Calculated properties

When rhombohedral CaNi₄O₈ (space group No. 166) (+1.5% biaxial strain parallel to (0001)) is calculated with DFT-LDA, the calculated E_gap is 0.00 eV.
When orthorhombic HfScCoNi (space group No. 38) is calculated with GGA-PBEsol, the density of electronic states g(E) within roughly 0.2 eV on either side of the Fermi level is 0.803 states/eV per atom, the mean Fermi speed is 3.121 10⁵ m/s, the arithmetic mean of the Voigt and Reuss shear moduli is 37.02 GPa, the modulus of elasticity (Hill average) is 101.6 GPa, the Poisson's ratio (Voigt–Reuss–Hill average) is 0.373 and the speed of sound (longitudinal, polycrystalline) is 4.466 km/s.
When CaScCu2Ge2 (space group P-3m1) is calculated with GGA-PBEsol, the electrical resistivity at 300 K is 40.1 uOhm cm.
When tetragonal Rb₂NaAsBr₂Cl₄ (space group No. 139) is calculated with HSE, the calculated smallest valence-to-conduction band gap at the same k-point is 3.866 eV and the harmonic mean of the directional hole effective masses is 2.203 m_e.
We ran r²SCAN on orthorhombic TiO₂ (space group No. 33) (under uniaxial strain of +2% in the [010] direction, other dimensions fixed) and found that its strain-induced change in total energy is 3.459 meV/atom and its uniaxial tensile stress (negative in compression) is 2.280 GPa.
When tetragonal Mg₅CdIr₄Ag₂ (space group No. 139) is calculated with GGA-PBEsol, the atomic volume is 15.8 Å^3/atom.
We ran r²SCAN on tetragonal Ba₂Sc₂O₅ (space group No. 123) and found that its calculated E_gap is 1.92 eV.
When rhombohedral Ca₄N₂ClI (space group No. 166) (+2.4% biaxial strain parallel to (112̄0)) is calculated with r²SCAN (remark: without LO-TO splitting), the highest optical phonon frequency at Γ is 482 1/cm.
We ran GGA-PBEsol on tetragonal Y₃Au₂Si (space group No. 123) and found that its mass density is 8.678 g/cm^3, its mean NN distance is 3.045 Å, its a is 3.531 Å, its c lattice constant is 10.57 Å and its mean distance d_avg of the 8 nearest atoms from the Si site is 3.020 Å.
In the lab, Ta2O5 (Amm2) shows a band gap of 4.0 eV (powder, diffuse reflectance). When B-Ta2O5 (space group C2/c) is calculated with PBE0-1/3, the calculated smallest valence-to-conduction band gap at the same k-point is 6.412 eV.
We ran PBEsol+SOC on CdCo3O4 (space group P-4m2) (remark: not the ground state) and found that its density of electronic states g(E) within roughly 0.2 eV on either side of the Fermi level is 0.977 states/eV per atom, its largest on-site spin moment is 2.510 μB and its magnitude of the largest atomic orbital magnetic moment is 0.144 μB.
We ran r²SCAN on tetragonal PdNi₂Ga (space group No. 123) (-1.6% biaxial strain parallel to (110)) and found that its density of electronic states g(E) within roughly 0.2 eV on either side of the Fermi level is 0.607 states/eV per atom, its mean Fermi speed is 3.204 10⁵ m/s, its degree of spin polarisation around EF is -63.50 %, its largest on-site spin moment is 0.468 μB, its strain-induced change in total energy is 6.927 meV/atom and its mean in-plane stress σ∥ (positive = tensile) is -5.614 GPa.
When orthorhombic BaSr₂S₃ (space group No. 71) is calculated with evGW0@PBEsol, the calculated E_gap is 3.28 eV.
When rhombohedral YCuOS (space group No. 166) is calculated with evGW0@r2SCAN, the calculated E_gap is 2.55 eV.
We ran GGA-PBEsol on tetragonal Ta₂NbWGe₂Si₆ (space group No. 107) and found that its bulk modulus B0 is 190 GPa.
When cubic NiGaP (space group No. 216) is calculated with GGA-PBEsol, the density of electronic states g(E) within roughly 0.2 eV on either side of the Fermi level is 0.298 states/eV per atom, the mean Fermi speed is 6.343 10⁵ m/s, the arithmetic mean of the Voigt and Reuss shear moduli is 32.22 GPa, the modulus of elasticity (Hill average) is 89.74 GPa, the C11 is 166.5 GPa and the C12 is 125.2 GPa.
We ran DFT-LDA on TiGaB (space group P-6m2) (+0.5% biaxial strain in the (0001) plane) (remark: without LO-TO splitting) and found that its highest optical phonon frequency at Γ is 638 1/cm.
When trigonal ZrVCSi (space group No. 164) is calculated with r²SCAN, the electrical resistivity at 300 K is 32.7 uOhm cm.
We ran PBEsol+D3 on Sr2Zn2O2SeTe (space group P3m1) (on the lattice of Ba2Zn2O2SeTe) and found that its calculated E_gap is 0.51 eV.
When hexagonal AgF (space group No. 194) (+2.4% equibiaxial strain in (0001), other strain components zero) is calculated with MS-B86bl, the strain-induced change in total energy is 3.482 meV/atom and the mean in-plane stress σ∥ (positive = tensile) is 1.970 GPa.
We ran r²SCAN on Si4GeSn3 (space group Pmm2) (+0.8% biaxial strain in the (010) plane) and found that its atomic volume is 25.8 Å^3/atom.
We ran GGA-PBEsol on tetragonal TiRu₂Al₃ (space group No. 123) and found that its bulk modulus B0 is 167 GPa.
We ran HSE on orthorhombic MgZnSe₂ (space group No. 33) and found that its atomic volume is 24.8 Å^3/atom.
When N2 (Pa-3) is measured, the optical gap is 8.5 eV (film, 6 K, VUV absorption). When orthorhombic N (space group No. 71) is calculated with HSE06+D3(BJ), the calculated E_gap is 9.27 eV.